DFT results

formula; space group; case; functional; remark; result; experimental value
NbPS; Immm, orthorhombic; -; r2SCAN+rVV10; -; "density 5.32 g cm⁻³; formation energy with respect to competing phases 31 meV/atom; cohesive energy Ec 5.46 eV atom⁻¹; DOS at the Fermi level 0.48 per eV per atom"; density 5.29 g/cm³ (powder)
SrBS2; C2/m; -; r2SCAN meta-GGA; -; ΔHf -1.36 eV atom⁻¹; -
CsZr4N5; R3m; -; r2SCAN+rVV10; -; atomic volume 14.0 Å3/atom; -
rhenium(III) iodide; C2/m, monoclinic; -; HSE06 hybrid DFT; -; computed E_gap 1.12 eV; -
elemental silver; Pmm2, orthorhombic; nonmagnetic calculation; r2SCAN+rVV10; -; atomic volume 17.6 Å3/atom; Ag (Fm-3m): volume 16.87 Å³/atom (diffraction)
AsPSe3 (010) surface; P21/c, monoclinic; -; r2SCAN+D4; -; ionization potential (IP) 5.65 eV; -
Cr2B3; Cmcm, orthorhombic; -; r2SCAN meta-GGA; -; "density 5.69 g cm⁻³; formation energy with respect to competing phases 12 meV/atom; cohesive energy Ec 5.48 eV atom⁻¹; DOS at the Fermi level 0.44 per eV per atom"; density 5.6 g/cm³ (theoretical density)
MgBiSbO6; P321, trigonal; -; r2SCAN+rVV10; -; atomic volume 11.7 Å3/atom; -
AlZnRaSbTe2 (100) surface; P2221, orthorhombic; -; band alignment in G0W0 (on r2SCAN's bands); -; "G₀W₀ ionisation potential (IP) 5.11 eV; E_vac − E_CBM (G0W0, most stable face) 3.39 eV"; -
Zn10CuTlS12; Cm, monoclinic; -; r2SCANh; -; ΔHf -0.89 eV atom⁻¹; -
HfAg3F7; Cm, monoclinic; -; HSE06 hybrid DFT; -; computed E_gap 3.38 eV; -
Hg6Ag11KGe6S24; P1, triclinic; nonmagnetic calculation; r2SCANh; -; atomic volume 23.4 Å3/atom; -
ZnMg2O3; Pnma, orthorhombic; -; r2SCAN+U, scaled to measurement; -; Mn²⁺ emission energy (r2SCAN+U) 1.67 eV; -
BiCuS; P1; -; r2SCAN meta-GGA; +0.66 eV and +1.28 eV on other faces; E_ads(H) − E_ads(Cl) (r2SCAN) 0.93 eV; -
Nb2Ca3S7; Cmc21, orthorhombic; -; r2SCAN+rVV10; -; "density 3.37 g cm⁻³; formation energy with respect to competing phases 154 meV/atom; cohesive energy Ec 5.18 eV atom⁻¹"; -
ScBe3Zn3Mg6LiS14; Pm, monoclinic; -; r2SCAN meta-GGA; -; "elastic shear modulus 36 GPa; elastic modulus 94 GPa"; -